NaSr3RuO6 (R-3c)
functional: r²SCAN
theoretical energy band gap: 1.63 eV

La2Mo3O12 (C2/c)
functional: HSE06
theoretical energy band gap: 5.10 eV
measured: band gap = 3.6 eV (crystalline La2Mo3O12 with isolated MoO4 tetrahedra, powder, diffuse reflectance)